trigonal In₂O₃ (0001) (P3₁21, No. 152), film 4.9 angstroms in thickness by AM05 -> electron affinity 5.46 eV; vs measured: In2O3 (Ia-3): electron affinity = 4.5 eV
orthorhombic GeS (Pnma, No. 62), sheet, 4 ML by DFT (LDA) -> electron affinity 3.86 eV; vs measured: GeS (Pnma): electron affinity = 4.11 eV (photoemission ionisation energy minus band gap)
orthorhombic CsO (0 1 0) (Immm, No. 71), film 6.4 angstroms in thickness by HSE06@PBE -> electron affinity 1.00 eV
rhombohedral CdSnPAs (112̄0) (R3m, No. 160), film 4.2 angstroms in thickness by DFT-PBEsol -> electron affinity 4.20 eV
trigonal SnGe₂SeTe₂ (112̄0) (P3m1, No. 156), film 8.3 angstroms in thickness by DFT-PBEsol -> electron affinity 4.11 eV
hexagonal-diamond Ge (101̄1), hydrogen-terminated film, 10.7 Å thick by PW91 -> electron affinity 3.86 eV
CaC2-type BaO₂ (1 1 0), film 16.0 angstroms in thickness by r2SCAN+D3(BJ) -> electron affinity 0.62 eV
rhombohedral B₂NP (112̄0) (R3m, No. 160), film 5.8 angstroms in thickness by DFT-PBE -> electron affinity 4.21 eV
karrooite (MgTi₂O₅) (Cmcm, No. 63), (0 0 1) slab, film 10.1 angstroms in thickness by r2SCAN+rVV10 -> electron affinity 3.82 eV
α-GeSe (Pnma, No. 62), sheet, 3 ML by DFT-PBE -> electron affinity 3.59 eV; vs measured: GeSe (Pnma): electron affinity = 4.27 eV (ionisation energy less the band gap)
ZrOSe (P4/nmm), (100) surface, 3.6 Å film by HSE06@PBE -> electron affinity 3.70 eV
monoclinic Ga₃Se₂S (Cm, No. 8), sheet, 2 ML by PBE+D3(BJ) (remark: doubtful) -> electron affinity 4.16 eV
ZrTiO4 (I-4m2), (100) surface, 3.9 Å film by DFT-HSE06 -> electron affinity 2.89 eV
Sc₃Sb₃Se₂STe₆, sheet by DFT-PBE (remark: doubtful) -> electron affinity 2.68 eV
trigonal InSc₂N₃ (112̄0) (P3m1, No. 156), film 3.4 angstroms in thickness by DFT-HSE06 -> electron affinity 2.25 eV
tetragonal In₃Al₂P₅ (1 0 0) (I4̄m2, No. 119), film 4.0 angstroms in thickness by DFT-PBE -> electron affinity 3.84 eV
rhombohedral InGaS₂ (R3m, No. 160), sheet, 2 ML by PBE+D3(BJ) (remark: doubtful) -> electron affinity 4.84 eV
BiSb₃Se₆, sheet by DFT-PBEsol -> electron affinity 4.98 eV
wurtzite CdS (112̄0), film 4.2 angstroms in thickness by PBE0@PBE -> electron affinity 3.24 eV; vs measured: CdS (P63mc): electron affinity = 4.5 eV (approximate value)
trigonal InGa₂AlSb₄ (112̄0) (P3m1, No. 156), film 4.4 angstroms in thickness by DFT-PBEsol -> electron affinity 3.84 eV
trigonal Ga₂AlPAs₂ (112̄0) (P3m1, No. 156), film 4.0 angstroms in thickness by DFT-PBEsol -> electron affinity 3.77 eV
rocksalt MgO (0 0 1), film 17.0 angstroms in thickness by HSE06+D3(BJ) -> electron affinity 1.42 eV; vs measured: MgO (Fm-3m): electron affinity = 0.85 eV
rhombohedral Al₂SeS (R3m, No. 160), sheet, 4 ML by PBEsol+D3 (remark: doubtful) -> electron affinity 4.27 eV
monoclinic W₂Mo₂S₅Te₃ (Cm, No. 8), sheet, 1 ML by PBE+D3(BJ) (remark: doubtful) -> electron affinity 3.44 eV